Calculated properties

Compound & Space group & Case & Theory & Remark & Result & measured \\
\hline
RuSi & F$\bar{4}$3m & - & r²SCAN & - & total-energy difference E − E_P213 926.0 meV/atom & - \\
CuH$_4$VO$_4$ & P$\bar{1}$ & - & r²SCAN+rVV10 & doubtful: it includes the strain energy of another functional's geometry & formation energy -1.3 eV/atom & - \\
MoCrC2 & P63/mmc & - & PET-OMat-S (machine-learned potential) & - & bulk modulus B$_0$ 349 GPa & - \\
HfN & P6$_3$/mmc & +1.6% [0001] uniaxial strain, lateral dimensions fixed & r²SCAN & doubtful & average electron speed at the Fermi level 6.722 10⁵ m/s & - \\
TiCrCo$_4$ & F$\bar{4}$3m & - & MACE-MPA-0 (machine-learned potential) & - & polycrystalline shear modulus in the Voigt-Reuss-Hill approximation 76.13 GPa; Young's modulus (Voigt–Reuss–Hill average) 200.5 GPa; single-crystal elastic constant C11 264.8 GPa; single-crystal elastic constant C12 141.0 GPa; single-crystal elastic constant C44 87.41 GPa; Poisson's ratio (Voigt–Reuss–Hill average) 0.317 & - \\
TiMoN & P3m1 & - & SevenNet-l3i5 (machine-learned potential) & - & cell volume per atom 12 Å³/atom & - \\
YLuO3 & P3m1 & +1.5% biaxial strain in the (0001) plane & LAK & - & direction-averaged hole mass m$_h$ (harmonic mean) 0.973 mₑ; E(ε) − E(0) 5.046 meV/atom; direction-averaged in-plane stress σ$_{ip}$ (positive for tension) 4.123 GPa & - \\
Pb$_7$S$_5$Te$_2$ & C2/m & - & LDA & doubtful: the gap is so narrow that the bands may be inverted & conduction-band effective mass 0.11 mₑ & - \\
Al$_3$P$_2$As & C222$_1$ & - & PET-MAD-S 1.6 (machine-learned potential) & - & bulk modulus B$_0$ 75 GPa & - \\
Ni$_6$GeSi & P4/mmm & ε$_{biax}$ = +2% in the (001) plane, all other strains zero & PBEsol & doubtful: the average over energy may be far from the value at the Fermi level itself, and can even change the other way & density of electronic states g(E) within roughly 0.2 eV on either side of the Fermi level 0.480 states/eV per atom & - \\
AlN & Fm$\bar{3}$m & - & GW (G0W0@PBE) & - & calculated bandgap energy 6.0 eV & AlN (adamantine, P63mc): band gap = 6.2 eV (300 K) \\
SrRuO$_3$ & Pnma & -2.4% biaxial strain parallel to (100) & TPSS & - & density of electronic states g(E) within roughly 0.4 eV on either side of the Fermi level 0.810 states/eV per atom & - \\
W$_2$MoO$_9$ & Cmmm & -1.6% biaxial strain parallel to (001) & PBEsol & - & unit cell dimension a 7.289 Å; unit-cell edge length b 12.59 Å; cell length c 3.810 Å; theoretical density 5.771 g cm⁻³; mean nearest-neighbour (NN) spacing 1.885 Å; d$_{min}$(Mo–first shell) 1.873 Å & - \\
MgGeSb2 & Pna21 & -0.5% biaxial strain in the (001) plane & PBEsol & - & distance from Ge to its farthest first-shell neighbor 2.659 Å; out-of-plane strain ε$_⊥$ for the (001) orientation 0.362 % & - \\
Sc$_2$PCl$_3$ & P4/mmm & - & PBE & - & theoretical density 2.741 g cm⁻³; mean nearest-neighbour (NN) spacing 2.544 Å; unit cell dimension a 5.240 Å; cell length c 5.012 Å; avg. 1NN shell distance (Cl site) 2.563 Å & - \\
Ba$_2$SnPbO$_6$ & P4/mmm & ordered, space group P4/mmm, 67% unlike pairs & PBE & - & calculated bandgap energy 0.0 eV & - \\
ZrS$_2$ & P4$_2$/nmc & - & LDA & - & theoretical density 4.386 g cm⁻³; mean nearest-neighbour (NN) spacing 2.524 Å; unit cell dimension a 4.340 Å; cell length c 6.246 Å; ⟨d$_{NN}$⟩ (S site, 2-fold coordination) 2.524 Å & ZrS2 (hexagonal, P-3m1): density = 3.82 g/cm³ (theoretical density) \\
AlGa$_2$N$_3$ & Imm2 & +0.5% biaxial strain parallel to (001) & PBE0@PBE & - & calculated minimum direct band gap 4.402 eV & AlGa2N3 (alloy, P63mc): band gap = 4.09 eV (film, photoluminescence peak) \\
BiSb$_3$Se$_6$ & - & ultrathin sheet & PBEsol & - & unit cell dimension a 4.025 Å; unit-cell edge length b 6.982 Å; mean nearest-neighbour (NN) spacing 2.805 Å; thickness t measured between outermost atomic centres 6.900 Å; d$_{min}$(Sb–first shell) 2.721 Å; distance from Sb to its farthest first-shell neighbor 3.044 Å & - \\
FeNi$_3$ & I4/mmm & - & WC & - & magnetic moment 1.1 μ_B/atom & FeNi3 (Cu3Au type, Pm-3m): saturation moment per atom = 1.2 μB (ordered, approximate) \\
Ni$_3$Cu$_3$Sn$_2$ & R3m & external pressure of 10 GPa & PET-OMat-S (machine-learned potential) & - & cell volume per atom 13 Å³/atom & - \\
ScNbO$_4$ & Pmn2$_1$ & - & MACE-MPA-0 (machine-learned potential) & - & polycrystalline shear modulus in the Voigt-Reuss-Hill approximation 48.97 GPa; Young's modulus (Voigt–Reuss–Hill average) 126.8 GPa; Poisson's ratio (Voigt–Reuss–Hill average) 0.295; longitudinal wave speed c$_L$ in a polycrystal 6.027 km s⁻¹; polycrystalline shear wave velocity 3.250 km s⁻¹; Debye temperature Θ$_D$ from the average sound velocity 471.1 K & - \\
Al$_2$PSb & R3m & +1% biaxial strain parallel to (0001) & LDA & - & cell volume per atom 24 Å³/atom & - \\
Co$_2$CrO$_5$ & Cmcm & - & PBE+U & - & cell volume per atom 10 Å³/atom & - \\